Calculated properties

rVV10 gives orthorhombic C8H4Cr2Te8P2 (Cmce) a directional harmonic mean hole mass ⟨1/mh*⟩⁻¹ of 1.562 mₑ, a polycrystalline shear modulus in the Voigt-Reuss-Hill approximation of 9.02 GPa, an aggregate Young's modulus Y (VRH) of 23.08 GPa and a Poisson's ratio (Voigt–Reuss–Hill average) of 0.280.
GGA-PBEsol predicts that rhombohedral PtV2Ge4 (R-3m) (remark: doubtful: it relaxed to a cell whose proportions differ from the given one's by over 8%) has a formation energy from the elements of -0.2 eV atom⁻¹.
r²SCAN gives GaB3N3P (Amm2) a refractive index at a wavelength of 193 nm of 1.422 and an extinction coefficient κ (λ = 193 nm) of 1.271.
HSE06+D3 predicts that monoclinic S (C2/c) (biaxially strained by -0.75% in the (100) plane) has an atomic volume of 28 Å^3/atom. When unstrained S (Fddd) is measured, the volume is 25.32 Å³/atom (diffraction).
GGA-PBEsol predicts that tetragonal Be2HgZn2Te5 (I-4m2) has a D_calc of 6.132 g cm⁻³, a mean nearest-neighbor separation of 2.559 angstrom, an a of 4.200 angstrom, a lattice constant c of 30.31 angstrom and an average distance from the Be site to its 4 nearest neighbors of 2.483 angstrom.
HSE gives monoclinic Bi2Si2O7 (C2/m) (biaxially strained by +0.5% in the (001) plane) a theoretical direct band gap of 3.515 eV, a directional harmonic mean hole mass ⟨1/mh*⟩⁻¹ of 0.867 mₑ, an energy difference ΔE with respect to the unstrained lattice of 0.366 meV/atom and an average in-plane stress (tensile positive) of 0.805 GPa.
MGGAC gives tetragonal MgC2 (P4_2/mnm) a theoretical direct band gap of 3.499 eV.
RPA@r2SCAN gives KBaSb (F-43m) a formation energy from the elements of -0.9 eV atom⁻¹.